Computed values

Within DFT (r2SCAN), CdZnSSe (space group Pmc21) (+1.2% uniaxial strain along [010]) is found to have a calculated smallest direct gap of 1.538 eV. As measured, Cd0.5Zn0.5S0.5Se0.5 (wurtzite, P63mc) has a band gap of 2.43 eV (film, 300 K, optical transmission).